RhPt (P4/mmm) was studied in DFT (LDA), where its volume equals 14.0 Å³ per atom.
Experiment gives YVO4 (I41/amd) a highest zone-centre phonon of 892 cm⁻¹ (Raman scattering). the yttrium vanadium oxide YVO₄ (P4/nbm, tetragonal) was studied in DFT-PBEsol (remark: without LO-TO splitting), where its highest zone-center phonon equals 801 cm⁻¹.
Within LDA+U, the magnesium zinc selenide MgZn₄Se₅ (I4̄m2, tetragonal) (-3% (001) biaxial strain) is found to have a calculated smallest direct gap of 1.614 eV.
the rubidium scandium tin bromide RbScSnBr₆ (P312, trigonal) was studied in vdW-DF2 (remark: doubtful), where its hole mass (harmonic mean over directions) equals 4.342 m_e.
Within SevenNet-l3i5+D3(BJ) (machine-learned potential), the strontium zinc oxide Sr₂ZnO₃ (Imm2, orthorhombic) (remark: doubtful) is found to have a shear modulus (Hill average) of 48.34 GPa, a Young's modulus (Hill average) of 123.2 GPa, a Poisson's ratio (Hill average) of 0.274, a longitudinal speed of sound in a polycrystal of 5.375 km/s, a transverse speed of sound in a polycrystal of 3.000 km/s and an elastic Debye temperature of 404.4 K.
Within optPBE-vdW, the Rh-Cu compound RhCu (Amm2, orthorhombic) is found to have a density of states within about 0.2 eV of the Fermi level of 1.429 states/eV per atom.
Cd2N2SeS5 (P1) was studied in rVV10, where its density of states within about 0.4 eV of the Fermi level equals 0.191 states/eV per atom, its shear modulus (Hill average) equals 14.99 GPa, its Young's modulus (Hill average) equals 40.05 GPa, its highest zone-centre vibration of the computed cell equals 740.5 cm⁻¹, its energy of mixing from CdNSe3 and CdNS3 in the R-3 structure equals -1.543 meV/atom and its Poisson's ratio (Hill average) equals 0.336.
the indium gallium arsenide InGa₅As₆ (P31m, trigonal) was studied in GFN1-xTB (tight binding), where its volume equals 24.1 Å³ per atom.
Within PBEsol+D3, SiGeO4 (I-4) (1 + 1 superlattice) is found to have a volume of 13.9 Å³ per atom.
Within DFT-PBEsol, Pb₅S₄Te (C2/m, monoclinic) is found to have a calculated band gap of 0.31 eV.
Within DFT (r2SCAN), the barium tin tungsten oxide BaSnWO₆ (P312, trigonal) (lattice fixed to that of SrSnWO₆) is found to have a static dielectric constant of 14.3.
Within hybrid DFT (HSE06), the cadmium mercury selenide Cd₄HgSe₅ (R3m, rhombohedral) (at 8 GPa) is found to have a lattice constant a of 4.181 Å, a lattice constant c of 51.10 Å, a density of 6.729 g/cm³, a mean distance to the nearest neighbour of 2.557 Å, a shortest distance from Cd to its first shell of neighbours of 2.554 Å and a longest distance from Cd to its first shell of neighbours of 2.559 Å.
Al₅N₂P₂Sb (R3m, rhombohedral) was studied in DFT (r2SCAN), where its lowest optical phonon at the zone centre (negative if imaginary) equals 51.83 cm⁻¹.
the lead cadmium tin telluride Pb₂CdSn₃Te₆ (C2/m, monoclinic) was studied in hybrid DFT (HSE06), where its volume equals 32.4 Å³ per atom.
the Zr-Cu-Sn compound ZrCuSn (P6₃mc, hexagonal) was studied in DFT (r2SCAN), where its phonon-limited resistivity at 300 K equals 44.5 μΩ cm.
Within DFT (r2SCAN), the cesium copper fluoride Cs₃CuF₆ (P1̄, triclinic) (at 6 GPa) is found to have a lowest optical phonon at the zone centre (negative if imaginary) of 49.27 cm⁻¹.
MnPd8 (I4/mmm) was studied in DFT-PBEsol, where its transverse speed of sound in a polycrystal equals 2.346 km/s and its elastic Debye temperature equals 322.6 K.
InSeF (C2/m, monoclinic) was studied in SevenNet-l3i5+D3(BJ) (machine-learned potential), where its formation energy equals -1.43 eV per atom.
Within optB88-vdW, CrB-type NbB is found to have a lowest optical phonon at the zone centre (negative if imaginary) of 213.1 cm⁻¹.
Si₅C (P3m1, trigonal) (+0.8% (0001) biaxial strain) was studied in DFT (r2SCAN), where its lowest optical phonon at the zone centre (negative if imaginary) equals 109.6 cm⁻¹.
the lithium gold arsenide Li₂AuAs (P6₃/mmc, hexagonal) was studied in hybrid DFT (HSE06), where its density of states within about 0.2 eV of the Fermi level equals 0.063 states/eV per atom, its shear modulus (Hill average) equals 23.68 GPa, its Young's modulus (Hill average) equals 62.21 GPa, its elastic constant C11 equals 122.5 GPa, its elastic constant C12 equals 83.66 GPa and its elastic constant C13 equals 10.86 GPa.
Within r²SCAN+D3(BJ), W₂SnS₃Se₃ (Cm, monoclinic) (+1.6% (001) biaxial strain) is found to have a lattice constant a of 18.25 Å, a lattice constant b of 3.403 Å, a lattice constant c of 6.575 Å, a density of 7.047 g/cm³, a mean distance to the nearest neighbour of 2.495 Å and a shortest distance from S to its first shell of neighbours of 2.442 Å.
Within PBEsol+SOC, the Ru-Rh-Ti compound RuRh₄Ti₅ (P4/mmm, tetragonal) is found to have a density of states within about 0.2 eV of the Fermi level of 1.197 states/eV per atom.
Within DFT (LDA), the Pt-Cu-Ag compound Pt₂Cu₃Ag₃ (Fmmm, orthorhombic) (remark: doubtful: it includes the strain energy of another functional's geometry) is found to have an energy of mixing from PtCu3 and PtAg3 in the Pm-3m structure of 72.75 meV/atom.
Cd₃HgSTe₃ (P3m1, trigonal) was studied in BEEF-vdW, where its calculated band gap equals 0.00 eV.
the calcium palladium telluride CaPdTe (F4̄3m, cubic) was studied in DFT (r2SCAN), where its electron effective mass equals 0.06 electron masses.
Within DFT-PBEsol, AuGeP (P3m1, trigonal) is found to have a volume of 17.2 Å³ per atom.
Ba2IrO3 (Immm) was studied in HSEsol, where its volume equals 16.8 Å³ per atom.
Within MACE-MPA-0 (machine-learned potential), the magnesium zirconium arsenide MgZr₃As (Pm3̄m, cubic) is found to have a bulk modulus of 80 GPa.
Within DFT (LDA), the manganese iron silicide MnFeSi₈ (Cmmm, orthorhombic) (remark: doubtful: it includes the strain energy of another functional's geometry) is found to have a formation energy of -0.23 eV per atom.
the Zr-Ag-Al compound Zr₂AgAl (Pmm2, orthorhombic) was studied in DFT-PBEsol, where its bulk modulus equals 114 GPa.
Within DFT (r2SCAN), the Ca-Zn-Ag compound Ca₃ZnAg₂ (P4/mmm, tetragonal) is found to have a density of 4.468 g/cm³, a mean distance to the nearest neighbour of 3.176 Å, a lattice constant a of 3.652 Å, a lattice constant c of 11.18 Å and a mean distance from the Zn site to its 8 nearest neighbours of 3.163 Å.